At the PBE+D2 level, Mo2S2SeTe in P3m1 (-2% uniaxial strain along [0001]) shows a mean atomic volume of 20.1 Å³ per atom. According to LDA, Sn3Zn2S5 in I4/mmm has a mean atomic volume of 20.7 Å³ per atom. Measurements on NbN (Fm-3m) find a volume of 10.57 Å³/atom (diffraction). At the vdW-DF-C09 level, δ-NbN shows a mean atomic volume of 10.6 Å³ per atom. According to MACE-MPA-0 (machine-learned potential), TiTaNbCo9 in P4mm has a mean atomic volume of 12.0 Å³ per atom. At the rigid-ion Morse (force field) level, Ca3ZnO4 in Pm-3m shows a mean atomic volume of 12.8 Å³ per atom. According to r2SCAN, Ti3C2F in P-4m2 has a mean atomic volume of 11.5 Å³ per atom. According to MACE-MPA-0+D3(BJ) (machine-learned potential), Sr2HfZrO6 in I4/m has a mean atomic volume of 13.9 Å³ per atom. According to r2SCAN, Au3CuSn4 in P2/m (uniaxial strain ε = -1.5% along [001]) has a mean atomic volume of 21.9 Å³ per atom. According to r2SCAN, W2Mo2Ru3Rh in Pm (uniaxial strain ε = -2.4% along [100]) has a mean atomic volume of 14.6 Å³ per atom. According to PBE, HgCaSTe in P4/mmm (at 1.5 GPa) has a mean atomic volume of 26.6 Å³ per atom. At the SevenNet-0+D3(BJ) (machine-learned potential) level, GeSi2O6 in C2 (+0.5% (100) biaxial strain) shows a mean atomic volume of 13.1 Å³ per atom. According to AM05, RbKAu2 in Fm-3m (2 GPa) has a mean atomic volume of 28.8 Å³ per atom. According to PBE+U, Co3SiO5 in Pmn21 has a mean atomic volume of 11.0 Å³ per atom. At the PBE level, Pb2GeSn in R3m shows a mean atomic volume of 36.6 Å³ per atom. According to PBEsol, ZrSi2O6 in C222 has a mean atomic volume of 17.2 Å³ per atom. According to PBE, Ta7W in Im-3m (+1.5% (001) biaxial strain) has a mean atomic volume of 18.1 Å³ per atom. According to LDA, PdPt in Imma has a mean atomic volume of 14.5 Å³ per atom. According to PBEsol, Ga2InP3 in P3m1 (-2.25% (0001) biaxial strain) has a mean atomic volume of 21.1 Å³ per atom. At the PBE level, Sr2VNbO6 in P4/mmm (-0.75% biaxial strain in the (001) plane) shows a mean atomic volume of 12.5 Å³ per atom. At the CHGNet 0.3.0 (machine-learned potential) level, MgFBr in P63/mmc (uniaxial strain ε = +2.4% along [1-100]) shows a mean atomic volume of 23.2 Å³ per atom. At the PBEsol level, SiGe in I-4m2 shows a mean atomic volume of 16.6 Å³ per atom. Experiment gives BiI (C2/m) a volume of 39.31 Å³/atom (diffraction). At the PBE+D3(BJ) level, BiI in P63/mmc shows a mean atomic volume of 46.0 Å³ per atom. Experimentally, unstrained CsHSO4 (P21/c) has a volume of 16.31 Å³/atom (diffraction). At the PBEsol level, CsHSO4 in P21/c (uniaxial strain ε = -2.4% along [100]) shows a mean atomic volume of 16.0 Å³ per atom. According to PET-MAD-S 1.6 (machine-learned potential), Zr2TiC3 in P-3m1 has a mean atomic volume of 12.2 Å³ per atom.